{"compound": "NaSnH", "space_group": "P21/m, #11", "method": "PBEsol+SOC", "Hill shear modulus [GPa]": 12.35, "aggregate Young's modulus Y (VRH) [GPa]": 30.80, "polycrystalline Poisson's ratio ν (Hill average)": 0.247, "longitudinal wave speed c_L in a polycrystal [km s⁻¹]": 3.120, "v_t (polycrystal) [km s⁻¹]": 1.808, "Θ_D (elastic) [K]": 216.8}
{"compound": "Pb2Sn2Se2STe", "space_group": "Cm, #8", "system": "+1% biaxial strain in the (001) plane", "method": "DFT-HSE06", "remark": "doubtful: the cells may differ in a second way, such as a distortion that only some of them made, so their differences needn't come from the stated change", "average nearest-neighbor distance ⟨d_NN⟩ [angstrom]": 2.909}
{"compound": "VPtGa", "space_group": "P63/mmc, #194", "method": "DFT-r2SCAN", "remark": "not the ground state; doubtful", "lowest optical phonon frequency at Γ (imaginary shown as negative) [cm⁻¹]": 75.28}
{"compound": "HfPb2GeO8", "space_group": "Imm2, #44", "method": "DFT-PBEsol", "lowest optical phonon frequency at Γ (imaginary shown as negative) [cm⁻¹]": 42.01, "average κ_L at room temperature [W m-1 K-1]": 7.931, "isotropic average of the lattice thermal conductivity tensor at room temperature in the absence of isotopic disorder [W m-1 K-1]": 7.960}
{"compound": "AgAlO2", "space_group": "P63/mmc, #194", "system": "+0.75% uniaxial strain along [1-100]", "method": "OFR2", "calculated energy band gap [eV]": 1.61, "experiment": "unstrained AgAlO2 (Pna21): band gap 2.83 eV"}
{"compound": "NaAgGa2Te4", "space_group": "I-4", "method": "AM05", "K_0 [GPa]": 33}
{"compound": "β-Nb2N", "method": "optB88-vdW", "V/N [Å^3/atom]": 13.8}
{"compound": "LiIrO2", "space_group": "P-3m1", "method": "SevenNet-l3i5 (machine-learned potential)", "V/N [Å^3/atom]": 10.5}
{"compound": "wurtzite-stannite Cu2CdSiS4", "system": "at 2.5 GPa", "method": "DFT-r2SCAN", "static ε_r": 9.0}
{"compound": "Cu2Ga", "space_group": "P-3m1", "method": "MS-PBEl", "V/N [Å^3/atom]": 12.6}
{"compound": "TaW2Mo", "space_group": "Immm, #71", "method": "PET-OMAD-S (machine-learned potential)", "Hill shear modulus [GPa]": 98.55, "aggregate Young's modulus Y (VRH) [GPa]": 262.4, "polycrystalline Poisson's ratio ν (Hill average)": 0.331, "longitudinal wave speed c_L in a polycrystal [km s⁻¹]": 4.835, "v_t (polycrystal) [km s⁻¹]": 2.428, "Θ_D (elastic) [K]": 321.7}
{"compound": "BeS", "space_group": "P-3m1, #164", "method": "rVV10", "lowest optical phonon frequency at Γ (imaginary shown as negative) [cm⁻¹]": 158.7}
{"compound": "Hf2TaNbS4Se4", "space_group": "C2/m", "method": "rVV10", "lowest optical phonon frequency at Γ (imaginary shown as negative) [cm⁻¹]": 60.84}
{"compound": "Be2Zn5S4Se3", "space_group": "R3m, #160", "method": "DFT-PBEsol", "static ε_r": 9.0}
{"compound": "ZrCoZn", "space_group": "Cmcm, #63", "system": "-0.8% uniaxial strain along [001]", "method": "DFT-r2SCAN", "maximum first-shell bond length around zirconium [angstrom]": 3.312, "mean strain normal to the load axis [%]": 0.261}
{"compound": "MgHgS2", "space_group": "I-42d, #122", "method": "DFT-r2SCAN", "effective mass of electrons [m₀]": 0.21}
{"compound": "YLuRu4Ge2Si2", "space_group": "Amm2", "method": "DFT-r2SCAN", "enthalpy of formation [eV per atom]": -0.82}
{"compound": "Al2In2BiAsSb2", "space_group": "Fmm2, #42", "method": "DFT-r2SCAN", "enthalpy of formation [eV per atom]": -0.24}
{"compound": "thortveitite-type In2Ge2O7", "method": "DD-RSH-CAM", "calculated direct gap E_g,dir [eV]": 5.653, "experiment": "band gap 4.43 eV"}
{"compound": "Ni4GeSi", "space_group": "P4/mmm, #123", "method": "RPA@r²SCAN", "remark": "doubtful: it includes the strain energy of another functional's geometry", "enthalpy of formation [eV per atom]": -0.18}
{"compound": "WC-type OsB", "method": "DFT-HSE06", "near-Fermi-level density of states (DOS, window half-width ≈ 0.2 eV) [states/eV per atom]": 0.171, "Fermi-surface average of v_F [10⁵ m/s]": 10.74}
{"compound": "Ca2Al2Se5", "space_group": "P-3m1, #164", "system": "+1.5% biaxial strain in the (0001) plane", "method": "rVV10", "E_strain [meV per atom]": 3.246, "mean in-plane stress σ_∥ (positive = tensile) [GPa]": 1.279}
{"compound": "hexagonal Mn3Ge", "space_group": "P63/mmc, #194", "system": "-1.5% uniaxial strain along [0001]", "method": "DFT-r2SCAN", "lattice parameter along the a axis [angstrom]": 5.466, "unit-cell parameter c [angstrom]": 4.317, "crystallographic density D_x [g/cm³]": 7.059, "average nearest-neighbor distance ⟨d_NN⟩ [angstrom]": 2.662, "minimum distance from Mn to its nearest neighbors [angstrom]": 2.662, "maximum first-shell bond length around manganese [angstrom]": 2.769, "experiment": "unstrained Mn3Ge (hexagonal DO19, P63/mmc): a = 5.36, c = 4.32 Å"}
{"compound": "CuBOSe", "space_group": "Cc, #9", "system": "at 1.5 GPa", "method": "DFT-HSE06", "calculated direct gap E_g,dir [eV]": 2.632}
{"compound": "ScIr3Al2", "space_group": "P4/mmm", "method": "OFR2", "near-Fermi-level density of states (DOS, window half-width ≈ 0.2 eV) [states/eV per atom]": 0.294}
{"compound": "ZnGeO3", "space_group": "Amm2, #38", "method": "r²SCAN+D3(BJ)-ATM", "calculated energy band gap [eV]": 2.05}
{"compound": "Cs2CdH4", "space_group": "I4/mmm, #139", "method": "DFT-r2SCAN", "remark": "without LO-TO splitting", "highest Γ-point phonon frequency [cm⁻¹]": 1062}
{"compound": "PtTeF2", "space_group": "P21/m, #11", "method": "r²SCAN+rVV10", "lowest optical phonon frequency at Γ (imaginary shown as negative) [cm⁻¹]": 47.23}
{"compound": "Na4BrCl3", "space_group": "Amm2", "method": "M05-2X", "calculated direct gap E_g,dir [eV]": 8.100}
{"compound": "Zr3CuZn2", "space_group": "P4mm, #99", "method": "DFT-HSE06", "calculated energy band gap [eV]": 0.00}
{"compound": "Y2LuCd3", "space_group": "P-3m1, #164", "method": "r²SCAN+rVV10", "remark": "doubtful: it includes the strain energy of another functional's geometry", "ΔH_mix relative to YCd (Pm-3m) and LuCd (Pm-3m) [meV per atom]": 0.235}
{"compound": "As2O3", "space_group": "R3m", "method": "rev-vdW-DF2", "remark": "doubtful: it relaxed to a cell whose proportions differ from the given one's by over 8%; without LO-TO splitting", "highest Γ-point phonon frequency [cm⁻¹]": 739, "experiment": "As2O3 (P21/c): highest zone-centre phonon 814 cm⁻¹ (Raman)"}